With PET-OMat-S (machine-learned potential), we obtain for Sr2MnVO6 (space group P4/mmm) a volume of 12 Å³/atom.
With DFT-LDA, we obtain for HZO (space group Pc) (-1% strain applied along the [010] axis) a volume of 11 Å³/atom.
Calculations on La3Fe2NiZn (space group Amm2) with DFT (PBE) yield a volume of 22 Å³/atom.
With MACE-MPA-0 (machine-learned potential), we obtain for wurtzite aluminum phosphide a volume of 21 Å³/atom.
Calculations on SnZnO2 (space group P4mm) with SevenNet-0+D3(BJ) (machine-learned potential) yield a volume of 15 Å³/atom.
With SevenNet-l3i5+D3(BJ) (machine-learned potential), we obtain for In4Ga4SSe7 (space group P3m1) ((0001) biaxial strain, ε = +0.75%) a volume of 27 Å³/atom.
In the lab, Fe3Pt (Pm-3m) shows a volume of 14.49 Å³/atom (diffraction). Calculations on L12 Fe3Pt with MACE-MPA-0 (machine-learned potential) yield a volume of 13 Å³/atom.
Calculations on InAl5N5As (space group P3m1) with MACE-MPA-0 (machine-learned potential) yield a volume of 13 Å³/atom.
In experiments on NbZn3 (Pm-3m), the volume is 15.22 Å³/atom (diffraction). Calculations on L12 NbZn3 with SevenNet-0 (machine-learned potential) yield a volume of 15 Å³/atom.
With PET-OMAD-S (machine-learned potential), we obtain for ZrRuCo2Si4 (space group Pm) (pressure: 8 GPa) a volume of 13 Å³/atom.
Calculations on ZrTe2 (space group P-3m1) (+2% biaxial strain in the (0001) plane) with PBE+D3(BJ) yield a volume of 29 Å³/atom.
With DFT-LDA, we obtain for HfNb2CN2 (space group P3m1) ((0001) biaxial strain, ε = -1.5%) a volume of 11 Å³/atom.
In the lab, AlTaO4 (C2/m) shows a volume of 11.73 Å³/atom (diffraction). Calculations on AlTaO4 (space group Cmc21) with DFT (r2SCAN) yield a volume of 12 Å³/atom.
In the lab, WS2 (R3m) shows a volume of 17.74 Å³/atom (diffraction). With GFN1-xTB (tight binding), we obtain for tungsten disulfide (space group P2_1/c) a volume of 17 Å³/atom.
Calculations on LaLuCO (space group R3m) (-3% strain applied along the [0001] axis) with SevenNet-0 (machine-learned potential) yield a volume of 16 Å³/atom.
Calculations on GeSiO4 (space group Imm2) with DFT (PBEsol) yield a volume of 9 Å³/atom.
With SevenNet-l3i5 (machine-learned potential), we obtain for BiPb2TaO6 (space group Amm2) a volume of 18 Å³/atom.
With DFT (r2SCAN), we obtain for La2NiIn5Ga5 (space group I-4m2) a volume of 23 Å³/atom.
In the lab, BaZrO3 (Pm-3m) shows a volume of 14.73 Å³/atom (diffraction). With SevenNet-l3i5 (machine-learned potential), we obtain for cubic barium zirconate a volume of 15 Å³/atom.
Experimentally, OsP2 (Pnnm) has a volume of 14.45 Å³/atom (120 K, diffraction). Calculations on marcasite-type osmium diphosphide (space group Pnnm) with PET-MAD-S 1.6 (machine-learned potential) yield a volume of 15 Å³/atom.
With PET-OMAD-S (machine-learned potential), we obtain for Y4Pd4GaBi (space group P4/m) a volume of 21 Å³/atom.
Calculations on La3ScO6 (space group R3) with SevenNet-l3i5 (machine-learned potential) yield a volume of 16 Å³/atom.
With PET-OMat-S (machine-learned potential), we obtain for ZrHfGeN (space group R3m) (-3% strain applied along the [0001] axis) a volume of 16 Å³/atom.
With DFT (PBE), we obtain for NaSmCo6Sn4 (space group Imm2) a volume of 18 Å³/atom.